Task: estimate the DFT (PBEsol) result for ordered Na0.5K2.5P (P3m1, #156).
Answer: atomic volume 32.4 Å³ per atom

Q: What does SevenNet-l3i5 (machine-learned potential) give for Mn3Co (P6_3/mmc, #194) (at 2 GPa)?
A: The atomic volume is 10.5 Å³ per atom.

Q: What does r2SCAN+D3(BJ) give for VSb3Te8 (R-3m, #166)?
A: The atomic volume is 31.3 Å³ per atom.

Q: What does r2SCAN meta-GGA give for ordered Ba0.75Sr0.25CuO2 (Cm, #8) (+3% isotropic strain within the (010) plane)?
A: The atomic volume is 16.6 Å³ per atom.

Q: What does GFN1-xTB (tight binding) give for Ga4NAs2P (R3m, #160) (at 2.5 GPa)?
A: The atomic volume is 20.1 Å³ per atom.

Q: What does r2SCAN+SOC give for Cs2UO2Cl4 (caesium uranyl chloride) (C2/m, #12) (+4.5% isotropic strain within the (010) plane)?
A: The atomic volume is 31.4 Å³ per atom.
In experiments on unstrained Cs2UO2Cl4 (C2/m), the volume is 28.58 Å³/atom (100 K, diffraction).

Q: What does vdW-DF3-opt1 give for CaLaAu2Pb2 (P-3m1, #164)?
A: The atomic volume is 25.4 Å³ per atom.

Task: estimate the DFT (PBEsol) result for Eu2PBr (R-3m, #166) (+2% [11-20] uniaxial strain).
Answer: atomic volume 26.8 Å³ per atom
Experimentally, unstrained Eu2PBr (R-3m) has a volume of 30.39 Å³/atom (diffraction).

Q: What does rVV10 give for C6H9N3S2 (P2_1, #4) (-1.5% isotropic strain within the (001) plane)?
A: The atomic volume is 11.2 Å³ per atom.

Q: What does TM give for AgInSeTe (R3m, #160) (-1.2% isotropic strain within the (0001) plane)?
A: The atomic volume is 30.4 Å³ per atom.

Task: estimate the DFT (PBEsol) result for VTe (vanadium monotelluride) (Cmcm, #63) (-1% isotropic strain within the (001) plane).
Answer: atomic volume 20.6 Å³ per atom
In experiments on unstrained VTe (P63/mmc), the volume is 20.61 Å³/atom (diffraction).

Task: estimate the MACE-MPA-0 (machine-learned potential) result for elpasolite Cs2KAlF6 (Fm-3m).
Answer: atomic volume 18.3 Å³ per atom